First-principles data

Calculations on TiCrNb₁₆ (C2/m) with r2SCAN meta-GGA yield a V/N of 18 Å³ per atom.
With MACE-MPA-0 (machine-learned potential), we obtain for Fe₆PtNi (Fm-3m) (biaxially strained by +0.75% in the (110) plane) a V/N of 12 Å³ per atom.
With r²SCAN+D3(BJ), we obtain for C₁₂H₄F₄Cl₂Se₂ (P-1) (under uniaxial strain of -0.5% in the [010] direction) (remark: doubtful) an electron band mass of 4.92 m₀.
With PET-OMat-S (machine-learned potential), we obtain for VMnCo₄Ga₂ (R-3m) (R-3m-type order, 50% pairs of dissimilar atoms) a C44 of 69.39 GPa, a maximum zone-centre vibrational frequency of the computational cell of 270.8 cm-1, an E_rel (reference: R-3m ordering, 100% unlike pairs) of 53.25 meV atom⁻¹, a ν (Hill average) of 0.299, a vL (polycrystal) of 5.766 km/s and an isotropic aggregate VS of 3.087 km/s.
With r²SCAN+D3(BJ), we obtain for TaW₂S₂Se₄ (P3m1) (external pressure of 4 GPa) a V/N of 19 Å³ per atom.
Calculations on CoAu₂Pd (P4/mmm) with DFT (PBEsol) yield a C12 of 157.3 GPa, a C13 of 175.1 GPa, a C33 of 218.8 GPa, a C44 of 90.07 GPa, a largest single-site spin moment (m_max) of 1.827 Bohr magnetons and a magneto-crystalline anisotropy energy per atom (positive values indicate an easy axis) of -0.083 meV atom⁻¹.
As measured, unstrained ZnO (P63mc) has a band gap of 3.4 eV. Calculations on rock-salt ZnO (Fm-3m) (+0.75% uniaxial strain along [001]) with HSE06 hybrid DFT yield a calculated energy band gap of 2.7 eV.
With DFT-LDA, we obtain for LiAgHgTaTe₄ (P222) a density of states within about 0.2 eV of the Fermi energy of 0.224 states/eV per atom.
With BEEF-vdW, we obtain for V₇Ni (I4/mmm) a density of states within about 0.2 eV of the Fermi energy of 1.036 states/eV per atom.
With r²SCAN+D3(BJ), we obtain for VPt₂S₄Te₂ (C2/m) a V/N of 22 Å³ per atom.
With r²SCAN+rVV10, we obtain for Pd₄AgGa (Cmmm) a calculated energy band gap of 0.0 eV.
Calculations on ScMnCl5 (C2/c) (spins parallel) with r2SCAN meta-GGA yield a V/N of 28 Å³ per atom.
With rev-vdW-DF2+SOC, we obtain for 1T-VTe₂ (under uniaxial strain of -0.5% in the [0001] direction) a density of states within about 0.2 eV of the Fermi energy of 0.756 states/eV per atom, a largest single-site spin moment (m_max) of 0.815 Bohr magnetons and a maximum absolute local orbital moment of 0.011 Bohr magnetons.
Calculations on CaZnCdWO6 (R3) with HSE06 hybrid DFT (remark: doubtful: two programs disagree under PBEsol) yield a strong-absorption onset (α = 10 μm⁻¹) of 4.655 eV.
With r²SCAN+D3(BJ), we obtain for orthorhombic HgO (under uniaxial strain of -0.8% in the [010] direction) an electron band mass of 1.20 m₀.
With mBEEF, we obtain for Ba₂MgZnAs₄ (I-4m2) a formation energy of -0.9 eV atom⁻¹.
Calculations on TaNb₂MoAs₄ (Pmm2) with PET-OMAD-S (machine-learned potential) yield a formation energy of -0.6 eV atom⁻¹.
With HSE06 hybrid DFT, we obtain for CaAlSbS (R3m) a calculated Eg^dir of 2.224 eV.
Calculations on NaScBi2O6 (R3) with TM (remark: doubtful: the cell isn't fully relaxed) yield an electron band mass of 0.52 m₀.
Calculations on C₅H₄N₂O₂ (P2₁/m) with HSE06+D3(BJ) yield an electron band mass of 2.69 m₀.
Calculations on Sc₂VPO₈ (I-4m2) (external pressure of 1.5 GPa) with DFT (PBEsol) yield a reciprocal of the direction-averaged inverse hole effective mass of 4.970 m₀.
Calculations on InSH (Pm) ([001] axis strained by +2%, remaining dimensions unchanged) with HSE06+D3 yield a calculated Eg^dir of 2.427 eV, a reciprocal of the direction-averaged inverse hole effective mass of 2.726 m₀, an E_strain of 1.614 meV atom⁻¹ and a uniaxial normal stress (compression negative) of 1.249 GPa.
Calculations on ZrNCl (P4/nmm) with DFT (PBEsol) yield a formation energy of -1.8 eV atom⁻¹.
Calculations on Nb₅Ni₂ (I4/mmm) with r²SCAN+rVV10 yield a V/N of 16 Å³ per atom.